First-principles data

formula, symmetry, case, method, result, experimental value
AlGa4Ni, "I4/mcm, No. 140", -, DFT-PBE, maximum atom-resolved spin moment 0.000 μ_B, -
ordered BaZr0.5Ti0.5O3, "P4/mmm, No. 123", -1% biaxial strain in the (110) plane, DFT (r2SCAN), mean atomic volume 13.6 Å3/atom, -
NiCoO3, "R-3, No. 148", -, CHGNet 0.3.0 (machine-learned potential), mean atomic volume 9.4 Å3/atom, -
CuBiSeO, "P4/nmm, No. 129", "-3% biaxial strain in the (110) plane, other dimensions held", PET-OMat-S (machine-learned potential), lowest optical-branch frequency at the BZ center (negative for an imaginary mode) 56.20 cm⁻¹, -
KRbAu2, Fm-3m, -2.4% biaxial strain in the (001) plane, DFT (r2SCAN), energy difference ΔE with respect to the unstrained lattice 3.404 meV per atom; mean in-plane stress σ_∥ (positive = tensile) -0.689 GPa, -
Cd6S2Se3Te, "P31m, No. 157", +2.4% uniaxial strain along [0001], DFT-PBEsol, energy difference ΔE with respect to the unstrained lattice 2.838 meV per atom; applied uniaxial stress (σ > 0 for tension) 1.491 GPa, -
antifluorite Li2Te, "Fm-3m, No. 225", -, DFT-PBE, mean atomic volume 23.1 Å3/atom, volume 22.93 Å³/atom (diffraction)
ReCl6, R-3, at 6 GPa, r2SCAN+rVV10, relative volume change -15.36 %, -
ordered Ta0.6Nb0.4C, "C2/m, No. 12", -, DFT-PBE, Nb-site bond length averaged over the 6 nearest neighbours 2.247 Å, -
ordered CuIn0.5Ga0.5O2, "P-3m1, No. 164", -, DFT-PBE, incompressibility 130 GPa, -
HfW2CN2, "I4/mmm, No. 139", -, MACE-MPA-0 (machine-learned potential), lowest optical-branch frequency at the BZ center (negative for an imaginary mode) -27.16 cm⁻¹, -
BaO, "P4/nmm, No. 129", -, DFT (LDA), relative energy (rocksalt phase = 0) 90.00 meV per atom, -
Zr2Si4CGe5, "P3m1, No. 156", -, DFT-PBEsol, formation energy per atom 0.27 eV/atom, -
Ta2NbC3, C2/m, +2.4% uniaxial strain along [001], DFT-PBE, calculated electronic band gap 0.00 eV, -
SnPbO2, "Cmc21, No. 36", at 4.5 GPa, rVV10, maximum first-shell bond length around oxygen 2.502 Å; relative volume change -9.124 %, -
Sn4Ag2NiPd, "P-3m1, No. 164", -, SevenNet-l3i5 (machine-learned potential), mean atomic volume 21.5 Å3/atom, -